First-principles data

Within GGA-PBEsol, MgGaAlO₄ (space group R3m) (+2.4% (11-20) biaxial strain) is found to have a calculated direct gap E_g,dir of 2.729 eV.
Within HSE06, TiAlO3 (space group R3c) is found to have a magnetic moment of 0.20 μB/atom.
γ-BeLi₂SiO₄ (-0.5% (001) biaxial strain) was studied in GGA-PBEsol, where its orientationally averaged effective hole mass (harmonic average) equals 2.132 m₀, its elastic strain energy equals 0.325 meV/atom and its mean biaxial stress (tension positive) equals -0.814 GPa.
CoCO3 (space group R-3c) (+3% uniaxial strain along [0001]) was studied in CHGNet 0.3.0 (machine-learned potential), where its wavenumber of the lowest-lying optical phonon at the Brillouin zone centre (negative if imaginary) equals 82.02 1/cm.
B₂NP (space group P-4m2) was studied in GGA-PBE, where its orientationally averaged effective hole mass (harmonic average) equals 0.276 m₀, its G_VRH equals 210.6 GPa, its VRH-averaged elastic modulus E equals 479.4 GPa, its elastic modulus C11 equals 497.3 GPa and its elastic modulus C12 equals 36.19 GPa.
Within GGA-PBEsol, MoW₂ (space group Fmmm) (under uniaxial strain of -1.5% in the [100] direction) is found to have a density of electronic states g(E) within roughly 0.2 eV on either side of the Fermi level of 0.529 states/eV per atom.
A 2D slab of ordered AlSe₀.₅S₀.₅ was studied in GGA-PBEsol, where its ionization potential (IP) equals 6.06 eV.
brookite TiO2 (space group Pbca) (+3% biaxial strain in the (100) plane, other dimensions held) was studied in rigid-ion Morse (force field) (remark: without LO-TO splitting), where its maximum zone-center phonon frequency (no LO-TO splitting) equals 801 1/cm. When unstrained TiO2 (rutile, P42/mnm) is measured, the highest zone-centre phonon is 826 cm⁻¹ (single crystal, B2g mode).
Within WC, cubic ZrO₂ (space group Fm-3m) is found to have a volume of 10.9 Å^3/atom. As measured, it has a volume of 10.99 Å³/atom (diffraction).
BaO (space group P4/nmm) was studied in PBE+D3(BJ), where its wavenumber of the lowest-lying optical phonon at the Brillouin zone centre (negative if imaginary) equals 115.7 1/cm.
Zn₂Fe₂OF₆ (space group Fd-3m) was studied in PBE+U, where its E_f equals -2.29 eV/atom.
Within HSE03, LiMnSnO4 (space group Pmc21) (spins ferromagnetic) is found to have a calculated bandgap of 2.16 eV.
TaSi₂ (space group Fddd) was studied in PET-OMat-S (machine-learned potential), where its volume equals 14.7 Å^3/atom. Experiment gives TaSi2 (P6422) a volume of 14.47 Å³/atom (diffraction).
WPtSe₄ (space group P3m1) was studied in GGA-PBEsol (remark: doubtful), where its density of electronic states g(E) within roughly 0.2 eV on either side of the Fermi level equals 0.194 states/eV per atom.
Within GGA-PBEsol, Zr₂ThO₆ (space group C2/m) is found to have a wavenumber of the lowest-lying optical phonon at the Brillouin zone centre (negative if imaginary) of 107.5 1/cm, an average high-frequency dielectric constant of 4.529 and a direction-averaged n(0) of 2.128.
W₂NbTa₂C₅ (space group C2/m) (+1.5% [001] uniaxial strain, lateral dimensions fixed) was studied in r²SCAN, where its density of electronic states g(E) within roughly 0.2 eV on either side of the Fermi level equals 0.400 states/eV per atom, its elastic strain energy equals 4.096 meV/atom and its uniaxial stress (+ tensile, − compressive) equals 8.119 GPa.